DFT results

LuFeNi$_4$ [P-6m2] was studied in r2SCAN, where its mean atomic volume equals 13 Å^3/atom. Experimentally, NaTiSi2O6 (C2/c) has a volume of 10.93 Å³/atom (215 K, diffraction). Within r2SCAN, NaTiSi$_2$O$_6$ pyroxene [C2/c] is found to have a mean atomic volume of 11 Å^3/atom. Within r2SCAN, YHf2TiN4 [P63/mmc] is found to have a mean atomic volume of 12 Å^3/atom. Within r2SCANh, LuBiO$_3$ [R3c] is found to have a mean atomic volume of 15 Å^3/atom. Within HSE06, CsTlHfO$_3$ [I4mm] is found to have a mean atomic volume of 23 Å^3/atom. Within HSE06, BaCaPb [F-43m] is found to have a mean atomic volume of 44 Å^3/atom. Within r2SCAN, K2Ag3Pb2O6 [P-31m] is found to have a mean atomic volume of 17 Å^3/atom. LuMnSi$_2$ [Cmcm] was studied in r2SCAN, where its mean atomic volume equals 16 Å^3/atom. Rb2SrTa2O7 [I4/mmm] was studied in PBE0, where its mean atomic volume equals 15 Å^3/atom. Within r2SCAN, Nb3B2 [P4/mbm] is found to have a mean atomic volume of 13 Å^3/atom. Within r2SCAN+U, NiMn$_3$O$_8$ [R-3m] is found to have a mean atomic volume of 11 Å^3/atom. Gd$_3$Cu$_3$Sb$_4$ [I-43d] was studied in r2SCAN, where its mean atomic volume equals 22 Å^3/atom. Ar$_2$BiMoF$_6$ [Fm-3m] was studied in r2SCAN+U, where its mean atomic volume equals 17 Å^3/atom. Within r2SCAN, MnFeSe2 [P-4m2] is found to have a mean atomic volume of 25 Å^3/atom. Within r2SCAN+rVV10, LiZnAs [P6$_3$mc] is found to have a mean atomic volume of 16 Å^3/atom. In the lab, Hg4OF6 (P63mc) shows a volume of 14.19 Å³/atom (diffraction). Hg$_4$OF$_6$ [Fd-3m] was studied in r2SCAN, where its mean atomic volume equals 15 Å^3/atom.